- Na₂H₄InO₄F (space group #129): HSE06 calculated Eg 5.05 eV
- MnFe (space group Cmmm), -1.2% biaxial strain in the (010) plane: HSE12s calculated Eg 0.00 eV
- BSe (boron monoselenide) (space group #164): HSE06+D3(BJ) calculated Eg 2.75 eV
- B11 TiAg, ε_[110] = +0.8%, uniaxial: rev-vdW-DF2 calculated Eg 0.00 eV
- BN (space group Fmm2), +1.5% shear strain between [100] and [010]: r2SCAN+rVV10 calculated Eg 3.85 eV; vs measured: unstrained BN (hexagonal layered, P63/mmc): band gap = 6.08 eV (two-photon excitation spectroscopy)
- As₂SSe₂ (space group #166), under uniaxial strain of +2.4% in the [11-20] direction, other dimensions fixed: HSE06+D3 calculated Eg 0.80 eV; vs measured: unstrained As2SSe2 (amorphous): optical gap = 1.62 eV (298 K, photon energy where absorption coefficient is about 8 cm-1, optical transmission)
- TlLi₂BiCl₆ (space group #148): HSE06 calculated Eg 4.28 eV
- CdAlNO (space group #26), at the lattice parameters of ZnAlNO: LDA calculated Eg 1.33 eV
- Pb₃Cl₄Br₂ (space group #164): vdW-DF-cx calculated Eg 2.95 eV
- Mn₂Co₄AlGe (space group #123), ε_[001] = -1.5%, uniaxial: PBEsol+DMFT calculated Eg 0.00 eV
- NbTaW4CN5 (space group Pm): r²SCAN calculated Eg 0.00 eV
- KRuO₃ (space group #14), biaxial ε∥ = +1%, (001) plane: HSE06 (remark: doubtful: two programs disagree under PBEsol) calculated Eg 2.34 eV
- MgIrCuZn (space group #47): PBEsol calculated Eg 0.00 eV
- Cr2Ir (space group Cmcm), -1.5% biaxial strain in the (001) plane: mBEEF calculated Eg 0.00 eV
- ZrNbCoSi₂ (space group #119): r²SCAN calculated Eg 0.00 eV
- B19 TiPd (space group Pmma), +1% uniaxial strain along [001]: HSE06 calculated Eg 0.00 eV
- C₂H₆N₁₀S₂ (space group #2), +1% equibiaxial strain in (001), other strain components zero: HSE06+D3 calculated Eg 3.45 eV
- LuScH2Br4 (space group P-6m2): r2SCAN+D3(BJ) calculated Eg 3.03 eV
- NbRu2Al3 (space group P4/mmm), +1.12% shear strain between [001] and [100]: HSE06 calculated Eg 0.00 eV
- Mg2TeO5 (space group Cmcm): r²SCAN (remark: doubtful: two programs disagree under PBEsol) calculated Eg 3.02 eV
- C6HBr2N3O6 (space group C2), at 1.5 GPa: evGW0@PBEsol calculated Eg 4.98 eV
- Hf₃TiS₈ (space group #166): r2SCAN+D3(BJ) calculated Eg 0.85 eV
- Ba₂SrSn₂O₇ (space group #139): PBEsol calculated Eg 2.11 eV
- MnRh₂Pt₆ (space group #12): TM (remark: not the ground state) calculated Eg 0.00 eV
- CV2 (space group P-3m1), +2.4% uniaxial strain along [0001]: PBEsol calculated Eg 0.00 eV; vs measured: unstrained VC0.5 (alloy, orthorhombic, Pbcn): band gap = 0 eV (a metal, no gap)
- C4H5BrClN3 (space group P-1): HSE06+D3(BJ) calculated Eg 3.46 eV
- MgCdHg₂Te₄ (space group #99): PBEsol+D3(BJ) calculated Eg 0.00 eV
- NbS₂ (niobium disulfide) (space group #166): GFN1-xTB (tight binding) calculated Eg 0.00 eV; vs measured: NbS2 (P63/mmc): band gap = 0 eV (a metal, no gap)
- cinnabar (mercury sulfide) (space group #154), strained +1.5% in shear between [1-100] and [11-20]: SCAN0 calculated Eg 3.37 eV; vs measured: unstrained HgS (P3121): band gap = 2.0 eV (red form)
- V₆AgAu (space group #200): MS2 calculated Eg 0.00 eV
- ScAg₄Sn (space group #216): WC calculated Eg 0.00 eV
- VZnCd₂Sn₃ (space group #12): HSE12 (remark: not the ground state) calculated Eg 0.00 eV